Simulation summary

crystal, symmetry, case, measured, method, remark, computed band gap [eV]
CoAl6Ge2, "P-6, #174", -, -, DFT-HSE06, -, 0.00
VMnFeIn, F-43m, -, -, MS-PBEl, doubtful, 0.00
TaSi3C2Ge2, "P-4m2, #115", -, -, DFT-HSE06, -, 0.00
NiRh7Pd2, "C2, #5", (001) plane strained biaxially by -0.8%, -, DFT-HSE06, -, 0.00
Cu4In3Bi, "C2/c, #15", -, -, optB86b-vdW, -, 0.00
Ba2SnBi2, "Immm, #71", -, -, DFT-HSE06, -, 0.00
SbSBr, "P3m1, #156", -, SbSBr (Pnma): band gap = 2.2 eV, HSE06+D3, -, 1.85
GdCu2Al3, "P6/mmm, #191", -, -, DFT-HSE06, -, 0.00
ZrPt5Cu2, I4/mmm, -, -, DFT-HSE06, -, 0.00
Bi2TeO6, "Cmce, #64", -, -, DFT-HSE06, -, 2.79
Au2NbSe, "R-3m, #166", -, -, HISS, -, 0.00
SnHg3S4, "P-43m, #215", (001) plane strained biaxially by -1%, -, GW (G₀W₀@r2SCAN), -, 0.96
TiReFe4, "F-43m, #216", -, -, vdW-DF2, -, 0.00
ordered Mg0.5Cd0.5S, "P4/mmm, #123", at a pressure of 3 GPa, -, DFT-r2SCAN, -, 0.72
Mg4Zn3O7, R3m, -, -, DFT-PBEsol, -, 2.29
SbGaO2Se, "P4mm, #99", (001) plane strained biaxially by -0.75%, -, r2SCAN0, -, 2.61
C6H4F8N2O6, P-1, -, -, HSE06+D3(BJ), -, 6.51
EuPd3B, Pm-3m, -, -, HISS, -, 0.00
FeCo2Ge, "P4/mmm, #123", (001) plane strained biaxially by +0.8%, -, DFT-r2SCAN, -, 0.00
CsNa2As, "R3m, #160", -, -, DFT-HSE06, -, 0.45
MnCu3Fe6Al6, C2, -0.5% biaxial strain in the (010) plane, -, DFT-PBEsol, -, 0.00
ordered SrSn0.75Si0.25, "Pmm2, #25", +3% [001] uniaxial strain, -, DFT-HSE06, -, 0.00
ScSb3Se4Te2, -, "sheet, +2% uniaxial strain in its plane, at right angles to a shortest lattice vector", -, DFT-HSE06, -, 1.34
K2NiF4-type Ca2GeO4, -, "+1.5% biaxial strain in (100), no Poisson relaxation", -, DFT-HSE06, -, 4.78
VRe, "Imma, #74", -, -, DFT-HSE06, -, 0.00
Mg2GaAl2, "P2/m, #10", -, -, DFT-HSE06, -, 0.00
Pd2InSn, P4/mmm, -, -, DFT-PBEsol, -, 0.00
CsMg4SbAs2, "P4/mmm, #123", (100) plane strained biaxially by +1%, -, DSH, -, 1.78
BaSrMg2Zn2N4, Amm2, -, -, DFT-PBEsol, -, 0.00
Mn8Co10NiPd, "I4/mmm, #139", at a pressure of 7.5 GPa, -, DFT-PBEsol, -, 0.00
antifluorite Mg2C, -, +1% [111] uniaxial strain, -, M06-HF, -, 5.26
BaLuCuCoO5, P4mm, -, -, DFT-r2SCAN, -, 0.00